Calculated properties

When TiPtB (space group P-3m1) is calculated with r²SCAN, the volume is 12.1 Å³ per atom.
When zinc selenate (ZnSeO4) (space group I-4) is calculated with HSE, the net magnetic moment is 0.00 μB per atom.
We ran HSE on GaH4InP4Zn (space group P-421m) and found that its volume is 19.3 Å³ per atom.
When Ag10Ge4HfRa5S20 (space group I222) is calculated with r²SCAN, the formation energy is -0.99 eV per atom.
When (C16H17ONSe)(C16H17O2N) (space group P1) is calculated with r2SCAN+D4, the density is 1.50 g/cm³ and the energy above competing phases is 188 meV/atom.
When Ba2TiO3(TeO3) (space group R3) is calculated with r²SCAN, the net magnetic moment is 0.00 μB per atom.
When AsBiTe3 (space group P21/m) is calculated with r2SCAN+rVV10, the bulk modulus is 30 GPa.
When Ba3Ge2O4 (space group R-3m) is calculated with r2SCAN+rVV10, the formation energy is -2.25 eV per atom.
We ran r2SCAN+rVV10 on the (001) surface plane of Au2S3Si (space group P-1) and found that its ionization potential is 5.83 eV.
We ran r²SCAN on B2Se4Sr (space group P21/c) and found that its volume is 22.4 Å³ per atom.
We ran r²SCAN on FeGa2Ni9 (space group P-3m1) and found that its bulk modulus is 206 GPa.
We ran r2SCAN+rVV10 on Ta3WS8 (space group Ama2) and found that its volume is 19.5 Å³ per atom.
We ran r2SCAN+U on O11P2W2 (space group P21/c) and found that its net magnetic moment is 0.00 μB per atom.
When BaPr2Lu2O7 (space group P21) is calculated with r²SCAN, the formation energy is -3.54 eV per atom.
When the (100) surface plane of Cs2LuMg2ScSe6 (space group P21/c) is calculated with band alignment in G0W0 (on r2SCAN's bands), the ionisation energy by G0W0 at the most stable face is 4.43 eV and the electron affinity by G0W0 is 0.54 eV.
We ran PBEsol ΔSCF, scaled to measurement on B3Gd2LiO10Si (space group P21) and found that its estimated energy of Ce³⁺'s lowest 4f-5d absorption is 3.41 eV.
We ran G0W0@r2SCAN on AlGeO6Sb (space group P42nm) and found that its calculated band gap by G0W0 is 4.79 eV.
We ran rev-vdW-DF2 on Se5Zr (space group Cmcm) and found that its formation energy is -0.71 eV per atom.
We ran GGA-PBEsol on the (011) surface plane of GeO4Si (space group C2221) and found that its surface energy is 1.35 J/m².
When PbO (space group P4/nmm) is calculated with r²SCAN, the net magnetic moment is 0.00 μB per atom.
When B4Ge3K4Si16 (space group P-43n) is calculated with HSE, the calculated band gap is 1.74 eV.
We ran r²SCAN on Ga5O12RhSc2 (space group P-1) and found that its net magnetic moment is 0.00 μB per atom.
When Ba2Ge5N8 (space group Pmn21) is calculated with r2SCAN+rVV10, the bulk modulus is 136 GPa.
When Ag3CuO6Rh2 (space group C2/m) is calculated with r²SCAN, the bulk modulus is 156 GPa.
When the (100) surface plane of Al2BeO6Si (space group P-1) is calculated with r²SCAN, the surface energy is 0.70 J/m².
When the (133) surface plane of GaNb3Si5 (space group Cmcm) is calculated with r²SCAN, the surface energy is 1.24 J/m².
When CaAl2O4 (P21/c) is measured, the formation enthalpy is -560 kcal/mol (298 K). We ran r²SCAN on monocalcium aluminate-II and found that its formation energy is -3.32 eV per atom.
We ran r²SCAN on Ba7MoO48Ta15Th (space group P3) and found that its bulk modulus is 84 GPa.
When BaO3 (space group Aea2) is calculated with r²SCAN, the calculated band gap is 2.99 eV.
When the (100) surface plane of AgGeInS4 (space group I-4) is calculated with r²SCAN, the surface energy is 0.79 J/m².
We ran r2SCAN+rVV10 on the (12-32) surface of Zr6SiBr12 (space group R-3) (remark: perhaps lowered by a distortion) and found that its surface energy is 0.30 J/m².
We ran r²SCAN on CaHf2MgO6 (space group P42/nmc) and found that its shear modulus is 106 GPa and its Young's modulus is 267 GPa.